DFT results

crystal	space group	theory	remark	B/G ratio	longitudinal wave speed c_L [km/s]	transverse speed of sound [km/s]	average sound velocity [km/s]	Debye temperature [K]	minimal lattice thermal conductivity (k_min) [W/m·K]	lab value
Mg5RhAu4	P4/mmm, no. 123	DFT-r2SCAN	metallic, and in good metals electrons carry most of the heat	2.60	3.87	1.95	2.19	254	0.66	-
Ti4MoBi	C2/m, no. 12	DFT-r2SCAN	metallic, and in good metals electrons carry most of the heat	2.00	5.28	2.89	3.23	368	0.91	-
NaLi3Si6	Pnma	DFT-r2SCAN	-	1.23	7.45	4.66	5.13	589	1.4	-
CaPtGaSn	Cmc21, no. 36	DFT-r2SCAN	metallic, and in good metals electrons carry most of the heat	1.78	3.92	2.22	2.47	267	0.61	-
CaLa4Si3O13	P63, no. 173	DFT-r2SCAN	-	2.24	6.16	3.26	3.65	453	1.2	-
Ba2AuTe2F2	P-4m2	r2SCAN+rVV10	metallic, and in good metals electrons carry most of the heat	2.39	3.35	1.73	1.94	195	0.43	-
MnPt3O8	R-3m	r2SCAN+rVV10	-	1.72	4.13	2.36	2.62	346	0.97	-
CaPtF6	P-31c	DFT-r2SCAN	-	1.79	2.87	1.62	1.81	221	0.57	-
CaAgZn2Ga2	P-3m1, no. 164	DFT-r2SCAN	metallic, and in good metals electrons carry most of the heat	1.85	4.22	2.36	2.63	294	0.70	-
SrZnNiF6	P-31c	r2SCAN+U	-	2.79	5.15	2.54	2.85	352	0.98	-
WMn4Al3	P4/mmm, no. 123	DFT-r2SCAN	metallic, and in good metals electrons carry most of the heat	1.41	6.11	3.69	4.08	513	1.3	-
ordered Cd0.5Zn0.5Se2C2N2	I-4, no. 82	DFT-r2SCAN	-	2.26	2.18	1.15	1.28	136	0.32	-
FeCrO2F2	Pmm2	r2SCAN+U+rVV10	-	1.48	5.82	3.47	3.84	516	1.4	-
CaNiRh2C	P4/mmm	DFT-r2SCAN	metallic, and in good metals electrons carry most of the heat	2.37	5.98	3.11	3.48	437	1.2	-
ReFeP	Pnma, no. 62	DFT-r2SCAN	metallic, and in good metals electrons carry most of the heat	1.78	6.48	3.67	4.09	537	1.5	-
Mg5Ag4Bi	P4/mmm, no. 123	DFT-r2SCAN	metallic, and in good metals electrons carry most of the heat	3.67	3.65	1.63	1.84	203	0.53	-
HoMn2O5	Pbam, no. 55	r2SCAN+U	-	1.94	6.68	3.69	4.12	554	1.6	-
ZrRhCuAl	F-43m, no. 216	DFT-r2SCAN	metallic, and in good metals electrons carry most of the heat	4.89	5.21	2.09	2.36	283	0.84	-
Zr2Ni	C2/m, no. 12	DFT-r2SCAN	metallic, and in good metals electrons carry most of the heat	2.91	4.87	2.37	2.66	298	0.76	Zr2Ni (tetragonal CuAl2-type, I4/mcm): longitudinal speed of sound 4.3 km/s (300 K, ultrasonic sound velocity), transverse speed of sound 1.801 km/s (300 K, ultrasonic sound velocity); Zr2Ni (I4/mcm): mean speed of sound 2.037 km/s (polycrystal, 295 K, Debye average of measured longitudinal and transverse speeds), Debye temperature 198 K (single crystal, from elastic constants, pulse-echo-overlap elastic constants at 4.2 K)
Cu2Al6O5(BO3)4	Cm, no. 8	DFT-r2SCAN	-	1.69	8.71	5.01	5.56	746	2.1	-
Zr2NiSi	Amm2, no. 38	DFT-r2SCAN	metallic, and in good metals electrons carry most of the heat	2.18	6.00	3.20	3.57	410	1.0	-
Ba2MnTe2F2	P-4m2, no. 115	r2SCAN+rVV10	-	2.01	3.69	2.02	2.25	223	0.48	-
NaBa3BiO6	R-3c, no. 167	DFT-r2SCAN	-	2.04	4.59	2.50	2.78	320	0.80	-
6H-zinc(II) selenide	-	DFT-r2SCAN	-	2.17	4.47	2.39	2.66	280	0.64	ZnSe (F-43m): longitudinal speed of sound 4.37 km/s, transverse speed of sound 2.46 km/s, Debye temperature 271 K (calorimetric, low-temperature heat capacity)
Ta2NbRh	Ama2, no. 40	DFT-r2SCAN	metallic, and in good metals electrons carry most of the heat	2.09	5.26	2.84	3.17	367	0.92	-
Ba5Pt2Ge	I4/mcm, no. 140	DFT-r2SCAN	metallic, and in good metals electrons carry most of the heat	2.56	2.59	1.31	1.47	134	0.27	-
PdPtCuAg	R3m, no. 160	DFT-r2SCAN	metallic, and in good metals electrons carry most of the heat	3.02	4.36	2.09	2.35	285	0.79	-
Mg2FeRh3	P4/mmm, no. 123	DFT-r2SCAN	metallic, and in good metals electrons carry most of the heat	1.86	5.66	3.17	3.52	433	1.1	-
LiCaP3O9	P-1	DFT-r2SCAN	-	1.67	5.92	3.42	3.79	496	1.4	-
silver chromium thiophosphate	P2/c, no. 13	r2SCAN+rVV10	-	1.96	3.99	2.20	2.45	268	0.63	-
AgNiGaF6	P-31c, no. 163	r2SCAN+U	-	3.17	4.20	1.98	2.23	278	0.80	-
Fe9Ga7O24	P1, no. 1	r2SCAN+U	-	2.56	7.33	3.71	4.16	566	1.7	-